{"compound": "cubic sodium molybdate", "method": "DFT-HSE06", "remark": "of the electrons alone, at long wavelengths", "refractive index (RI)": 1.64, "birefringence Δn": 0.000, "experiment": "refractive index = 1.714"}
{"compound": "cesium bismuth telluride", "space_group": "C2/m", "method": "optB86b-vdW", "atomic volume [Å3/atom]": 37.0, "experiment": "volume = 36.49 Å³/atom (293 K, diffraction)"}
{"compound": "SiI4", "space_group": "Pa-3", "method": "DFT-HSE06", "unit-cell parameter a [Å]": 13.120, "experiment": "a = 11.98 Å (diffraction)"}
{"compound": "Ca2Fe2O5", "space_group": "Pnma", "method": "BEEF-vdW, with its ensemble's spread", "ΔHf [eV per atom]": -2.16, "experiment": "formation enthalpy = -2.4573 eV/atom (298 K)"}
{"compound": "tetragonal FeTe", "space_group": "P4/nmm", "method": "DFT-PBEsol", "magnetization M [μB per atom]": 0.95}
{"compound": "β1-trinickel silicide", "method": "rev-vdW-DF2", "aggregate shear modulus [GPa]": 105, "isotropic modulus of elasticity E [GPa]": 273, "isotropic Poisson's ratio": 0.294, "C11 [GPa]": 320, "C12 [GPa]": 171, "C13 [GPa]": 171, "experiment": "Young's modulus = 139.3 GPa"}
{"compound": "Pd₂Ga", "space_group": "Pnma", "method": "revTPSS", "atomic volume [Å3/atom]": 14.3, "experiment": "volume = 14.43 Å³/atom (295 K, diffraction)"}
{"compound": "monazite cerium(III) phosphate", "method": "rev-vdW-DF2", "theoretical electronic band gap [eV]": 0.14}